Calculated properties

Formula  Space group  Case  Functional  Remark  Volume [Å³/atom]  measured
hexagonal tungsten mononitride  #187  +1.6% [1-100] uniaxial strain  PBE  -  10.5  unstrained WN (P-6m2): volume = 10.23 Å³/atom (diffraction)
CoMoSi4  #166  1.5 GPa  PBEsol  -  13.8  -
CdMgSSe  #156  -  PBE  -  26.4  -
germanium-I  -  8 GPa  GFN1-xTB (tight binding)  -  22.3  Ge (Fd-3m) at ambient pressure: volume = 22.64 Å³/atom (298 K, diffraction)
LaRbS2  #166  +1.6% [0001] uniaxial strain  MACE-MPA-0+D3(BJ) (machine-learned potential)  -  30.3  unstrained LaRbS2 (R-3m): volume = 30.54 Å³/atom (293 K, diffraction)
Ba2O6SnTi  #123  +1.5% (001) biaxial strain  PET-OMat-S (machine-learned potential)  -  14.2  -
CoFeLa2O6  #2  +4.5% [100] uniaxial strain  MACE-MPA-0 (machine-learned potential)  -  12.4  -
stannite copper cadmium germanium selenide  -  +1.5% (110) biaxial strain  PBEsol  -  23.1  -
HfSSe3Sn  #156  -  r²SCAN+rVV10  -  24.9  -
InGaBi2  P-4m2  -  PBE  -  36.8  -
PbCl2  Fm-3m  -  PBEsol  doubtful  27.6  PbCl2 (Pnma): volume = 25.91 Å³/atom (diffraction)
YHF  F-43m  at 12 GPa  PBEsol  -  11.5  -
AlInO3  #8  -  PBEsol  -  11.1  -
CoMo  #221  -  PET-OMat-S (machine-learned potential)  -  13.5  -
O3-NaO2Sc  -  -  rSCAN  -  11.6  volume = 11.77 Å³/atom (diffraction)
TiO2-II  Pbcn  +1.6% uniaxial strain along [001]  LAK  -  10.6  unstrained TiO2 (P42/mnm): volume = 10.41 Å³/atom (diffraction)